We ran HSE on ZrVCu$_{2}$Ga$_{4}$ (P4mm, No. 99) (-3% strain applied along the [100] axis) and found that its V/N is 15.2 Å³/atom.
We ran r²SCAN on MnZnS$_{2}$ (P3m1, No. 156) (in the ferromagnetic phase) and found that its calculated band-gap energy is 1.36 eV.
When ordered K$_{0.5}$Na$_{0.5}$TlCl$_{4}$ (I$\bar{4}$, No. 82) is calculated with r²SCAN, the CBM effective mass is 0.59 mₑ.
When C$_{16}$H$_{20}$S$_{2}$ (P$\bar{1}$, No. 2) is calculated with HSE06+D3(BJ) (remark: doubtful: the cell isn't fully relaxed), the CBM effective mass is 2.82 mₑ.
We ran HSE on SiO2 (P6322) (-2.4% uniaxial strain along [11-20]) and found that its calculated min. direct gap is 7.434 eV and its median optical transition energy E$_{med}$ is 15.85 eV. In experiments on unstrained SiO2 (P42/mnm), the optical gap is 8.75 eV (single crystal, 290 K, optical absorption threshold).
We ran EAM (force field) on Ta2W5 (C2/m) and found that its V/N is 16.4 Å³/atom.
When PbSiN2 (I-42d) is calculated with HSE12, the V/N is 13.4 Å³/atom.
When IrAu$_{5}$ (Cmmm, No. 65) is calculated with SevenNet-0 (machine-learned potential), the G$_{VRH}$ is 15.91 GPa, the VRH-averaged elastic modulus E is 46.15 GPa, the ν (Hill average) is 0.451, the longitudinal sound velocity v$_{l}$ (polycrystalline) is 3.077 km s⁻¹, the aggregate shear-wave velocity V$_{S}$ is 0.921 km s⁻¹ and the Debye temperature from elastic constants is 120.7 K.
We ran SG4 on Ti$_{3}$Ga$_{7}$ (C2/m, No. 12) and found that its DOS near E$_{F}$ (about ±0.2 eV) is 0.446 states/eV per atom.
When InGa2AlAs4 (Pm) (+0.75% uniaxial strain along [100]) is calculated with PBE0@PBE, the calculated band-gap energy is 1.56 eV.
We ran LDA on BeZnSiGeAs4 (P1) (remark: doubtful: it includes the strain energy of another functional's geometry) and found that its energy relative to the I$\bar{4}$ ordering is -1.615 meV per atom.
When BaSrCl4 (P4/mmm) is calculated with HSE (remark: doubtful), the direction-averaged hole mass m$_{h}$ (harmonic mean) is 1.113 mₑ.
When Hf$_{6}$Zn$_{4}$CdSi (Cmmm, No. 65) is calculated with r²SCAN, the calculated band-gap energy is 0.00 eV.
We ran r²SCAN on ScZrN (P-6m2) and found that its ΔE$_{f}$ is -1.41 eV/atom.
When La$_{2}$Ru$_{3}$CoPb$_{4}$ (P$\bar{4}$m2, No. 115) is calculated with HSE, the lowest optical phonon frequency at Γ (imaginary shown as negative) is 38.19 1/cm.
When gallium selenide (GaSe) (I4/mmm, No. 139) is calculated with r²SCAN, the DOS near E$_{F}$ (about ±0.2 eV) is 0.082 states/eV per atom.
When rhombohedral graphite (C) (R-3m) (+1.2% uniaxial strain along [1-100]) is calculated with LDA, the elastic strain energy is 3.968 meV per atom and the σ (uniaxial, tension positive) is 12.37 GPa.
We ran r²SCAN on SrPb3V2O8 (Amm2) and found that its net magnetic moment μ is 0.14 μ_B/atom.
We ran rev-vdW-DF2 on GePb$_{8}$C$_{3}$ (P3m1, No. 156) (under biaxial strain of -0.5% in the (0001) plane) and found that its V/N is 26.3 Å³/atom.
When MgGa$_{2}$Te$_{4}$ (I422, No. 97) (pressurized to 4 GPa) is calculated with AM05, the DOS near E$_{F}$ (about ±0.2 eV) is 0.093 states/eV per atom.
When MnNiGa$_{2}$ (P4/mmm, No. 123) (using the MnPdGa$_{2}$ cell parameters) is calculated with MS-B86bl, the DOS near E$_{F}$ (about ±0.2 eV) is 0.508 states/eV per atom, the mean magnitude of the group velocity on the Fermi surface is 3.954 10⁵ m/s, the spin polarisation of the electronic states near the Fermi level is 12.32 % and the maximum spin magnetic moment on a single atom is 2.905 μ_B.
We ran sX-LDA on ordered FrNa$_{0.5}$Li$_{0.5}$Se (P$\bar{4}$m2, No. 115) (+3% strain applied along the [100] axis) and found that its calculated band-gap energy is 2.15 eV.
When GdPd$_{2}$Si$_{2}$ (I4/mmm, No. 139) (-1.5% strain applied along the [001] axis) is calculated with optPBE-vdW, the DOS near E$_{F}$ (about ±0.2 eV) is 0.548 states/eV per atom, the spin polarisation of the electronic states near the Fermi level is -16.63 %, the maximum spin magnetic moment on a single atom is 6.771 μ_B, the elastic strain energy is 1.303 meV per atom and the σ (uniaxial, tension positive) is -1.433 GPa.
We ran r²SCANh on C$_{14}$H$_{6}$Br$_{2}$O$_{2}$ (P$\bar{1}$, No. 2) (pressurized to 4 GPa) and found that its calculated min. direct gap is 1.732 eV.
When Zr3PdSi3 (C2/m) is calculated with GGA-PBEsol, the ΔE$_{f}$ is -1.02 eV/atom.
When Ba$_{4}$CuAuAs$_{2}$ (P4/mmm, No. 123) is calculated with rSCAN, the CBM effective mass is 0.16 mₑ.
When Mg$_{3}$La$_{4}$Ge (P4/mmm, No. 123) is calculated with GGA-PBEsol, the V/N is 28.6 Å³/atom.
We ran EAM (force field) on ZrAu$_{5}$Ag$_{2}$ (I4/mmm, No. 139) and found that its K$_{0}$ is 124 GPa.
We ran GGA-PBEsol on ruthenium (Ru) (R$\bar{3}$m, No. 166) and found that its V/N is 13.4 Å³/atom. Experiment gives Ru (P63/mmc) a volume of 13.55 Å³/atom (diffraction).
We ran r²SCAN on FeCu2 (P21/m) (remark: not the ground state; doubtful: it includes the strain energy of another functional's geometry) and found that its ΔE$_{f}$ is 0.22 eV/atom.
When Bi3O (P63/mcm) is calculated with HSE, the V/N is 23.4 Å³/atom.
When ordered Hg$_{0.75}$Mg$_{0.25}$Te (R3m, No. 160) is calculated with LDA, the K$_{0}$ is 49 GPa.